Simulation summary

r2SCAN meta-GGA predicts that Zr2CoNiGeSb in I212121, orthorhombic has a density of 7.71 g/cm3, a decomposition energy ΔEd (compound minus competing phases) of 25 meV per atom and a cohesive energy per atom of 5.32 eV per atom. r²SCAN+U gives the (110) surface of Lu2Ni2O7 in Fd-3m (no spin) a surface energy per unit area of 1.99 J/m2. strained cells' stresses (r²SCAN+rVV10) predicts that MgTe8 in C2, monoclinic (temperature: 600, bands: hse06, carriers: holes, doping: 19) has a longitudinal (P-wave) modulus fed into AMSET of 47 GPa. r²SCAN+rVV10 predicts that half-Heusler TiNiGe has an E_form of -0.76 eV per atom. HSE06 hybrid DFT gives ZnGaAlGeN4 in Pc, monoclinic a magnetic moment per atom of 0.00 μ_B/atom. r2SCAN meta-GGA predicts that Tl2Sc2Te3Se in R-3m, rhombohedral has a cell volume per atom of 30.6 Å³ per atom. linear response in r²SCAN gives ZrNb13N in P4/mmm (spin-orbit: if heavy) a total EPC strength of 1.42. Boltzmann equation in PET-MAD, on a structure that the potential relaxed and DFT didn't gives Cu10HgZn4Ge5Te20 in I-4 (temperature: 300) a fraction of the scattering of heat-carrying phonons arising from four-phonon (4ph) processes at 300 K in a Boltzmann transport calculation with a machine learning interatomic potential (MLIP) of 12.9 %, a Λ50 at 300 K (phonon BTE, MLIP) of 117.0 nm, a phonon thermal conductivity along a at 300 K from the BTE with MLIP force constants of 3.71 W m⁻¹ K⁻¹, a phononic thermal conductivity κph parallel to the crystallographic b axis at 300 K from the BTE with a machine learning potential (MLP) of 3.71 W m⁻¹ K⁻¹ and a MLIP-based BTE lattice thermal conductivity along c at 300 K of 3.64 W m⁻¹ K⁻¹. r²SCAN, static, by perturbation theory predicts that InAsS3 in Cmc21, orthorhombic has a maximum static SHG coefficient for parallel polarizations of 44.37 pm/V and a powder-averaged static SHG coefficient of 27.87 pm/V. the bands' velocities (r²SCAN, with PBEsol's spin-orbit correction) gives Hf2ZrInB4 in P3m1, trigonal (spin-orbit: if heavy) a r²SCAN intraband plasma frequency with spin-orbit coupling correction, if any of 3.40 eV. r²SCAN0 gives Ba2Hg(BO3)2 in Pnnm, orthorhombic an ε(0) of 6.9. r2SCAN meta-GGA predicts that Al2Si2O7 in C2/c, monoclinic (temperature: 300) has a r2SCAN Boltzmann-transport lattice thermal conductivity κl along the best-conducting direction at 300 K of 24.08 W m⁻¹ K⁻¹, an isotopically pure average lattice thermal conductivity at 300 K (r2SCAN, BTE) of 21.80 W m⁻¹ K⁻¹, a τ_4ph⁻¹/τ_tot⁻¹ for heat-carrying modes (r2SCAN-BTE, T = 300 K) of 7.6 %, a mean free path above which phonons carry half of the heat at 300 K (Boltzmann transport, r²SCAN) of 144.5 nm, a r2SCAN-BTE κl ∥ a at 300 K of 21.13 W m⁻¹ K⁻¹ and a lattice thermal conductivity along the b axis at 300 K (BTE, r2SCAN) of 20.06 W m⁻¹ K⁻¹. phonons alone in r²SCAN, at 300 K gives Mg3Al3B10O in R3m, rhombohedral (spin-orbit: if heavy) a phonon-limited electrical resistivity at 300 K (r2SCAN, including any spin-orbit correction) of 4.18 micro-ohm cm and an electronic mean free path ℓ at T = 300 K from r²SCAN, with any spin–orbit coupling correction included of 65.1 nm. r2SCAN meta-GGA gives Ge2Se3 in Cmcm, orthorhombic a calculated Kane energy at the minimum direct band gap of 0.00 eV. r²SCAN+rVV10 predicts that K4(O2)Br2 in I4/mmm, tetragonal has a cell volume per atom of 27.5 Å³ per atom. HSE06 hybrid DFT predicts that Sr3(BO3)P in P63/mmc, hexagonal has a calculated smallest direct band-gap energy Eg,dir of 3.16 eV and a calculated SOC-corrected band gap of 2.91 eV. r²SCAN+rVV10 gives ScMgAl2(111) in P4/mmm, tetragonal a surface energy per unit area of 1.52 J/m2. r²SCAN, quasi-harmonic to first order predicts that LaPt3Se4 in Pm-3n, cubic has an average linear CTE at 300 K (r2SCAN) of 6.9 ppm/K, an average linear thermal expansion coefficient from 300 to 1000 K calculated with r2SCAN of 7.2 ppm/K, an average Grüneisen parameter at 300 K (r2SCAN) of 1.22 and an isochoric temperature derivative of pressure at 300 K from r2SCAN of 2.22 MPa/K. r²SCAN+U gives Na3Li2Cu3Ti4O12 in Cmcm, orthorhombic an E_form of -2.46 eV per atom. Boltzmann equation in the hybrid HSE06 predicts that MgZnS2 in I-42d has an off-diagonal share of the lattice thermal conductivity at 300 K in an HSE06 BTE calculation of 1.35 %, a ratio of κL along the most conductive direction to that along the least conductive at 300 K (Boltzmann transport, HSE06) of 1.09, a lattice thermal conductivity along the least conductive direction at 300 K (BTE, HSE06) of 14.30 W m⁻¹ K⁻¹, an average phonon linewidth-to-frequency ratio at 300 K from the Boltzmann transport equation with HSE06 of 0.97 % and a directionally averaged HSE06 κL at 300 K of 14.7 W m⁻¹ K⁻¹. r2SCAN meta-GGA predicts that Sc3GaO in Pm-3m, cubic has a density of 4.49 g/cm3, a decomposition energy ΔEd (compound minus competing phases) of -27 meV per atom, a cohesive energy per atom of 5.19 eV per atom and a density of states at the Fermi energy of 0.58 per eV per atom. r2SCAN meta-GGA predicts that Co3Ni2 in R-3m, rhombohedral has an E_form of 0.01 eV per atom. r²SCAN+rVV10 predicts that Sn5PoTe4 in I4/m, tetragonal has a bulk elastic modulus of 46 GPa. HSE06 hybrid DFT gives Ruddlesden-Popper SrLa2Al2O7 a calculated smallest direct band-gap energy Eg,dir of 4.68 eV. In experiments on CsMnBi (P4/nmm), the ordered moment is 4.33 μB (powder, for Mn, 8.5 K, neutron diffraction). r²SCAN+rVV10 predicts that CsMnBi in P4/nmm, tetragonal has a largest atomic magnetic moment of 4.38 μB, a saturation magnetization of 0.00 T and an energy advantage of parallel spin alignment over the best alternative arrangement of -202 meV per magnetic atom. r2SCAN meta-GGA gives SrAl4C2N2 in P42/m a bulk elastic modulus of 154 GPa. r2SCAN meta-GGA predicts that scandium oxide fluoride in Pca21, orthorhombic has a bulk elastic modulus of 148 GPa. r2SCAN meta-GGA gives ZnTi3O7(3-2-12) in R3, rhombohedral a surface energy per unit area of 1.02 J/m2. r²SCAN+rVV10 predicts that the (10-1) surface of K3AgAl4O8 in P21 (remark: may be polar) has a surface energy per unit area of 1.39 J/m2. HSE06 hybrid DFT predicts that Sr2AuP in Fm-3m, cubic has a calculated band gap Eg of 0.91 eV. r²SCAN+rVV10 predicts that SiAs5 in P2/m, monoclinic has a density of 4.55 g/cm3, a decomposition energy ΔEd (compound minus competing phases) of 41 meV per atom and a cohesive energy per atom of 3.36 eV per atom. r²SCAN+U predicts that Cu3GeO4 in C2/m has an E_form of -1.15 eV per atom.